DFT results

Q: What does rVV10 give for C2I4O2Pt2 (No. 15) (remark: doubtful)?
A: The hole effective mass (harmonic mean over directions) is 1.997 m0.

Q: What does PBEsol+SOC give for CoFe2Si (Fm-3m)?
A: The magnetic moment is 1.06 μ_B/atom.
When it is measured, the saturation moment per atom is 1.3 μB (polycrystal, 1.8 K, SQUID saturation magnetization).

Task: estimate the N12 result for InGaS3 (No. 160) (remark: doubtful: it includes the strain energy of another functional's geometry).
Answer: formation energy from the elements -0.44 eV per atom

Task: estimate the r2SCAN result for MoP2 (No. 36) (under 9 GPa).
Answer: lattice parameter a 3.109 angstrom, b-axis lattice constant 11.07 angstrom, c-axis length 4.918 angstrom, crystal density 6.198 g/cm3, nearest-neighbor distance averaged over all atoms 2.241 angstrom and min. Mo–1NN distance 2.453 angstrom
Experiment gives MoP2 (Cmc21) a = 3.145, b = 11.184, c = 4.984 Å (X-ray powder diffraction, on the paper's own axes).

Q: What does PBEsol+DMFT give for Zr4MoIr3 (No. 139)?
A: The computed energy gap is 0.00 eV.

Task: estimate the PBEsol result for LiCa5Hg5Sn (No. 44).
Answer: near-Fermi-level density of states (DOS, window half-width ≈ 0.4 eV) 0.509 states/eV per atom

Task: estimate the HSE06+D3(BJ) result for TaPtS2Se2 (Pm).
Answer: near-Fermi-level density of states (DOS, window half-width ≈ 0.2 eV) 0.379 states/eV per atom

Task: estimate the PBEsol result for BaMoF6 (No. 148) ([11-20], [0001] shear strain component = +2.25%) (remark: doubtful: the average over energy may be far from the value at the Fermi level itself, and can even change the other way).
Answer: near-Fermi-level density of states (DOS, window half-width ≈ 0.2 eV) 0.985 states/eV per atom